Simulation summary

[GW (G₀W₀@PBE)] tetragonal LaCuOTe (P4/nmm): calculated E_gap = 2.4 eV; vs measured: band gap = 2.31 eV (293 K, optical absorption edge)
[GGA-PBE] hexagonal In (P63/mmc): crystal density = 6.920 g/cc, mean nearest-neighbor separation = 3.388 Å, unit-cell edge length a = 3.392 Å, c-axis length = 11.06 Å, min. NN distance for In = 3.388 Å; vs measured: In (face-centred tetragonal, I4/mmm): density = 7.3 g/cm³ (293 K)
[LDA] GaAlBP3 (P63mc): N(E) within ~0.4 eV of E_F = 0.343 states/eV per atom
[LDA] Cu2InGaO4 (P-3m1): calculated E_gap = 0.5 eV
[GGA-PBE] rhombohedral Mg4MnO5 (R-3m), +1.6% uniaxial strain along [0001]: unit-cell edge length a = 3.026 Å, c-axis length = 37.91 Å, crystal density = 3.848 g/cc, mean nearest-neighbor separation = 2.145 Å, shortest Mg nearest-neighbour distance = 2.127 Å, first-shell Mg bond distance (max.) = 2.144 Å
[PET-OMat-S (machine-learned potential)] monoclinic Sn4SSeTe2 (P2/m): ΔE_f = -0.4 eV atom⁻¹
[r²SCAN] hexagonal WN (P63/mmc) (remark: doubtful: it includes the strain energy of another functional's geometry): energy relative to the WC-type phase = -85.85 meV per atom
[optB88-vdW] W4SSe6Te (Cm), -2.25% biaxial strain in the (100) plane: hole eff. mass (directional harmonic avg.) = 1.107 m_e
[GGA-PBEsol] WB4 (Immm): ΔE_f = -0.2 eV atom⁻¹
[GGA-PBE] tetragonal ordered Hf0.5Zr0.5O2 (P-4m2), -1.5% biaxial strain in the (001) plane: strain along the (001) plane normal = 0.695 %
[Tersoff (force field)] Ge3Si5 (Cmm2): volume = 21 Å3/atom
[SevenNet-0 (machine-learned potential)] rhombohedral Ag3BO3 (R32): volume = 14 Å3/atom; vs measured: volume = 13.59 Å³/atom (diffraction)
[optB88-vdW] Ta4S3Se5 (Pm), +1% biaxial strain in the (001) plane, other dimensions held (remark: doubtful): N(E) within ~0.4 eV of E_F = 0.624 states/eV per atom
[r²SCAN] Ba4InNbO8 (C2/m) (remark: doubtful): effective mass of electrons = 2.27 m_e
[GW (G₀W₀@PBE)] YSc2InN4 (P4mm), -2.25% biaxial strain in the (001) plane: calculated minimum direct energy gap = 1.234 eV
[r²SCAN] orthorhombic CoNi3Si2 (Pmc21), +4.5% shear strain between [100] and [010]: N(E) within ~0.4 eV of E_F = 0.495 states/eV per atom, strain energy = 6.322 meV per atom, shear stress component = 4.165 GPa
[LDA (VWN)] monoclinic HfSSe (C2/m) (remark: doubtful: the gap is so narrow that the bands may be inverted): effective mass of electrons = 0.40 m_e
[GGA-PBE] rhombohedral CaCeFe2O6 (R32) (remark: doubtful: it includes the strain energy of another functional's geometry): ΔE_f = -2.2 eV atom⁻¹
[HSE06@PBE] WSeTe, sheet, +2.4% biaxial strain in its plane: calculated minimum direct energy gap = 1.498 eV
[LDA] trigonal ordered Ga0.25Al0.75As (P-3m1): calculated E_gap = 0.0 eV; vs measured: Ga0.25Al0.75As (alloy, F-43m): band gap = 2.0 eV (300 K, indirect, Schottky barrier photoresponse)
[r²SCAN] La4MnOS6 (P63mc) (remark: not the ground state): magnetization M = 0.4 Bohr magnetons per atom
[GGA-PBE] monoclinic Si2CGe (Cm), -2.4% biaxial strain in the (010) plane: first-shell C bond distance (max.) = 2.016 Å, strain along the (010) plane normal = 1.702 %
[GGA-PBE] SbGaSe2Te, sheet: electron work function = 5.4 eV
[GGA-PBEsol] orthorhombic HfNbTi2O8 (Cmm2), at 5 GPa: maximum site-projected spin moment = 0.232 μB